- Zn2Cd3MgS6 (space group P3m1, no. 156): LDA calculated direct gap Eg,dir 1.216 eV
- ScBN2 (space group C2/m), +2.4% biaxial strain in the (001) plane: LDA DOS near EF (about ±0.2 eV) 0.099 states/eV per atom
- SnSTe (space group P3m1), +3% uniaxial strain along [0001]: PBE+D3(BJ) volume 26.6 Å³/atom
- Al2InAs2Sb (space group Imm2, no. 44), uniaxially strained by +1.6% along [010], zero transverse strain: HSE06 calculated direct gap Eg,dir 1.307 eV
- MoWO6 (space group P4/mmm, no. 123): PET-OMat-S (machine-learned potential) bulk modulus B0 206 GPa
- Na2LiNbO4 (space group P-6m2): MACE-MPA-0 (machine-learned potential) lowest Γ-point phonon frequency excluding acoustic modes (imaginary reported as negative) -79.98 cm⁻¹
- cubic double perovskite strontium nickel molybdate: RPBE max. atomic spin moment ms 1.591 μB [measured: Sr2NiMoO6 (I4/m): ordered moment 1.92 μB (for Ni, 2 K, neutron powder diffraction)]
- BaSiO3 (space group Amm2): MACE-MPA-0 (machine-learned potential) (remark: without LO-TO splitting) highest optical phonon frequency at Γ 934 cm⁻¹
- ZnCdSe2 (space group R3m, no. 160): PBE volume 26.7 Å³/atom
- AlGa2As3 (space group Imm2, no. 44), ε_[010] = +0.8%, uniaxial: PBEsol a-axis lattice constant 4.024 angstrom, unit cell dimension b 12.17 angstrom, unit cell dimension c 5.662 angstrom, density 4.686 g cm⁻³, nearest-neighbor distance averaged over all atoms 2.463 angstrom, min. As–1NN distance 2.458 angstrom
- Ni2Pt3CoFe2 (space group Pmm2, no. 25): MACE-MPA-0 (machine-learned potential) G_VRH 90.75 GPa, Young's modulus (Voigt–Reuss–Hill average) 238.8 GPa
- cristobalite-type boron phosphate (space group I-4, no. 82), ε_biax = +2.25% in the (001) plane: r2SCAN out-of-plane strain ε⊥ for the (001) orientation -1.239 %
- Al2Ga2As3Sb (space group Pm, no. 6), in the unit cell of Ga2Al2P3Sb: PBEsol lowest Γ-point phonon frequency excluding acoustic modes (imaginary reported as negative) 46.03 cm⁻¹
- tantalum pentoxide (space group Cmmm, no. 65), ε_[010] = +2%, uniaxial: PBE longest Ta–X distance (X = first-shell neighbor) 2.277 angstrom, mean transverse strain ε_trans -0.559 %
- Sc6GaN7 (space group Immm), +0.5% biaxial strain in the (100) plane: PET-MAD-S 1.6 (machine-learned potential) volume 11.1 Å³/atom
- PtTiS4 (space group P2/m, no. 10): SevenNet-l3i5+D3(BJ) (machine-learned potential) (remark: without LO-TO splitting) highest optical phonon frequency at Γ 333 cm⁻¹
- PbCd4Te5 (space group C2/m): PBEsol DOS near EF (about ±0.2 eV) 0.145 states/eV per atom
- MoSeTe (space group P-6m2, no. 187): PBE0@PBE calculated direct gap Eg,dir 1.905 eV
- Li4GaH4 (space group I4/m): PET-OMat-S (machine-learned potential) G_VRH 34.51 GPa, Young's modulus (Voigt–Reuss–Hill average) 77.14 GPa, c11 66.18 GPa, c12 13.18 GPa, c13 17.35 GPa, c33 75.68 GPa
- PbHfSi4N8 (space group Pm, no. 6), in the unit cell of HfGeSi4N8: PBEsol nearest-neighbor distance averaged over all atoms 1.770 angstrom, average of the 4 shortest interatomic distances from the Pb site 2.109 angstrom
- WMoC (space group Pna21): r2SCAN calculated bandgap energy 0.00 eV
- InAg2 (space group P63/mmc, no. 194): LDA (remark: doubtful: it includes the strain energy of another functional's geometry) formation energy per atom 0.03 eV per atom
- Zn2MgSe3 (space group P3m1, no. 156): PBE volume 24.7 Å³/atom
- Pb4MgS3Se2 (space group Cm, no. 8), +1.5% shear, axes [001] and [010]: PET-OMAD-S (machine-learned potential) strain energy 0.730 meV atom⁻¹, shear stress component 0.616 GPa
- PtHfSi2 (space group Pmma, no. 51): r2SCAN density 11.01 g cm⁻³, nearest-neighbor distance averaged over all atoms 2.545 angstrom, a-axis lattice constant 7.311 angstrom, unit cell dimension b 3.624 angstrom, unit cell dimension c 4.891 angstrom, average of the 10 shortest interatomic distances from the Hf site 2.855 angstrom
- B2 MoTa: r2SCAN (remark: without LO-TO splitting) highest optical phonon frequency at Γ 227 cm⁻¹
- Ru3Te5Se (space group Cm, no. 8): PBE average of the 6 shortest interatomic distances from the Ru site 2.641 angstrom
- ZrIn2PbO6 (space group R32, no. 155): r2SCAN volume 13.6 Å³/atom
- Al3B4N6P (space group Imm2, no. 44), ε_biax = +1% in the (100) plane: PBE longest B–X distance (X = first-shell neighbor) 1.704 angstrom, out-of-plane strain ε⊥ for the (100) orientation -0.446 %
- Ga2HgPb2O6 (space group R-3m, no. 166): r2SCAN (remark: doubtful: it includes the strain energy of another functional's geometry) formation energy per atom -1.17 eV per atom
- rocksalt zinc sulfide: r2SCAN formation energy per atom -0.67 eV per atom [measured: ZnS (sphalerite, F-43m): formation enthalpy -206 kJ/mol (298 K)]
- tantalum nitride (space group P-6m2, no. 187), in the unit cell of MoN: PW91+SOC DOS near EF (about ±0.2 eV) 0.025 states/eV per atom